DFT results

| Formula | Symmetry | System | Functional | Remark | Result | measured |
|---|---|---|---|---|---|---|
| δ-TiH2 | Fm-3m | - | LAK | - | mean atomic volume 7.3 A^3/atom | volume = 7.25 Å³/atom (diffraction) |
| monoclinic Ta3VMoC5 | Cm | - | r2SCAN+SOC | - | DOS near EF (about ±0.2 eV) 0.367 states/eV per atom | - |
| tetragonal Mo3Ir2 | P4/mmm | - | PBEsol | - | mean atomic volume 14.8 A^3/atom | - |
| trigonal Mg6STe5 | P3m1 | - | PET-MAD-S 1.6 (machine-learned potential) | - | lowest q = 0 optical phonon frequency ν_opt (minus sign if imaginary) 18.93 cm^-1 | - |
| trigonal Pb3Cl2Br4 | P-3m1 | - | HSE06 | - | calculated lowest direct band-gap energy E_dir 3.590 eV; median optical transition energy 6.513 eV | - |
| Nb2MoTe6 | C2/m | - | LDA | - | calculated band gap 0.00 eV | - |
| monoclinic CaCr2S4 | P2/m | spin-parallel state | PBEsol | - | calculated band gap 0.16 eV | - |
| L12 CrPt3 | Pm-3m | +1.5% biaxial strain in the (110) plane | WC | - | magnetic moment per atom 0.68 μB/atom | unstrained CrPt3 (Cu3Au type, Pm-3m): saturation moment per atom = 0.545 μB (0 K, ordered state) |
| cubic Kr | Fm-3m | at 2 gigapascals | LDA | - | calculated lowest direct band-gap energy E_dir 7.039 eV | Kr (solid, Fm-3m) at ambient pressure: band gap = 11.7 eV (from Wannier series limit, n=2 and 3 lines, optical exciton series) |
| rhombohedral ordered In0.4Al0.6As0.2Sb0.8 | R3m | - | PET-MAD-S 1.6 (machine-learned potential) | - | elastic stiffness constant C44 21.40 GPa; Poisson's ratio (Voigt–Reuss–Hill average) 0.287; HV (empirical estimate) 3.700 GPa; isotropic aggregate VP 4.145 km/s; vt (polycrystal) 2.263 km/s; Debye temperature from elastic constants 241.1 K | - |
| LiLa2FeO6 | R-3 | -1.5% uniaxial strain along [0001] | r2SCAN | not the ground state | magnetic moment per atom 0.30 μB/atom | - |
| trigonal HfW2S8 | P-3m1 | - | HSE06+D3(BJ) | doubtful: it includes the strain energy of another functional's geometry | heat of formation -0.54 eV per atom | - |
| orthorhombic FeSiO3 | Pmma | - | r2SCAN | - | magnetic moment per atom 0.80 μB/atom | - |
| Hf3TaNi4 | P4/mmm | - | MACE-MPA-0 (machine-learned potential) | - | elastic stiffness constant C44 40.01 GPa; Poisson's ratio (Voigt–Reuss–Hill average) 0.379; isotropic aggregate VP 3.894 km/s; vt (polycrystal) 1.721 km/s; Debye temperature from elastic constants 230.6 K | - |
| tetragonal Ga2SiSe | I-42d | - | HSE06 | - | calculated lowest direct band-gap energy E_dir 1.880 eV; median optical transition energy 4.590 eV | - |
| trigonal CdSnBr6 | P-3 | - | r2SCAN | - | mean atomic volume 32.3 A^3/atom | - |
| hexagonal HfNi7 | P-6m2 | - | PBEsol | - | mean atomic volume 11.5 A^3/atom | - |
| tetragonal Hg2GeSe4 | I-42m | - | r2SCAN | - | optical absorption threshold at 10 per micron 2.068 eV; reflectance at 589 nm 31.44 %; n(589 nm) 3.474; optical extinction coefficient at a wavelength of 589 nm 0.502; n(193 nm) 1.937; optical extinction coefficient at a wavelength of 193 nm 1.515 | - |
| tetragonal CoPtNi3Al5 | I4mm | -1.5% isotropic strain within the (001) plane | r2SCAN | - | strain component in the direction normal to (001) 2.318 % | - |
| tetragonal CaHgGe | P4/nmm | - | LDA | - | mean atomic volume 22.6 A^3/atom | - |
| orthorhombic CBr2Se4 | Pna2_1 | +1.5% uniaxial deformation along [010], cell otherwise fixed | DSH | - | calculated band gap 3.03 eV | - |
| trigonal TiVNb2S8 | P-3m1 | - | rVV10 | without LO-TO splitting | maximum zone-center phonon frequency (no LO-TO splitting) 388 cm^-1 | - |
| B2 MnPd | Pm-3m | -1.2% isotropic strain within the (001) plane | r2SCAN | not the ground state; doubtful | energy relative to the unstrained structure -5.616 meV atom⁻¹ | - |
| AlB2-type ZrB2 | P6/mmm | -3% [1-100] uniaxial strain | LDA | - | mean atomic volume 9.6 A^3/atom | unstrained ZrB2 (P6/mmm): volume = 10.18 Å³/atom (diffraction) |